Calculated properties

C15 LaOs2 (space group Fd-3m)
functional: r2SCAN
formation energy per atom: -0.03 eV per atom

Na2MoO4 (space group C2/c)
functional: r2SCAN
formation energy per atom: -2.21 eV per atom
experiment: Na2MoO4 (Fd-3m): formation enthalpy -1469 kJ/mol (298 K, Barin's thermochemical tables)

Na4B2O5 (space group C2/c)
functional: r2SCAN
formation energy per atom: -2.20 eV per atom

PdPoY (space group F-43m, cubic)
functional: r²SCAN+rVV10
formation energy per atom: -0.85 eV per atom

NaNb2O4 (space group Pmm2, orthorhombic)
functional: r2SCAN
formation energy per atom: -2.56 eV per atom

2H-TaTe2
functional: r²SCAN+rVV10
formation energy per atom: -0.41 eV per atom

Hf2CoCuGe2 (space group P3m1)
functional: r2SCAN
formation energy per atom: -0.58 eV per atom

AcGaIrSn2 (space group P4/nmm, tetragonal)
functional: r2SCAN
formation energy per atom: -0.62 eV per atom

NaTaTe2 (space group P6_3/mmc, hexagonal)
functional: r2SCAN
formation energy per atom: -0.63 eV per atom

F6PbSnSr (space group P-1, triclinic)
functional: r²SCAN+rVV10
formation energy per atom: -3.08 eV per atom

NPThZn (space group P4/nmm, tetragonal)
functional: r2SCAN
formation energy per atom: -1.32 eV per atom

Ge2Zr (space group Cmcm, orthorhombic)
functional: r2SCAN
formation energy per atom: -0.63 eV per atom